| Formula | Space group | Case | Method | Remark | Result | experiment |
|---|---|---|---|---|---|---|
| HfIr₈Mg₃ | P3m1 | on the lattice of Mg3HfCo8 | GGA-PBEsol | - | density of states within about 0.4 eV of the Fermi energy 0.443 states/eV per atom | - |
| CdInPt₁₀ | Cmmm | - | r²SCAN | - | density of states within about 0.4 eV of the Fermi energy 0.811 states/eV per atom | - |
| Mn₃Ni₄Pd | I4/mmm | - | PBEsol+DMFT | - | long-time d-shell moment in the paramagnet (maximum over sites) 3.633 μ_B; largest instantaneous d-shell magnetic moment 3.770 μ_B | - |
| CdO₄V₂ | Cmcm | - | HSE | not the ground state; doubtful: it relaxed to a cell whose proportions differ from the given one's by over 8% | atomic volume 10.6 Å³/atom | CdO4V2 (Fd-3m): volume 11.74 Å³/atom (diffraction) |
| NaCl | R3m | on the lattice of AgCl | GGA-PBEsol | - | me* 0.45 m₀ | - |
| F₂H₄MnO₂ | C2/m | on the lattice of H4CuO2F2 | MS-PBEl | - | calculated VBM–CBM gap 2.57 eV | - |
| BiFS | P3m1 | - | HSEsol | - | calculated minimum direct energy gap 2.143 eV | - |
| AuCo₂InSn₄ | P3̄m1 | - | MACE-MPA-0 (machine-learned potential) | - | min. optical phonon freq. at Γ (imag. as negative) 50.35 cm⁻¹ | - |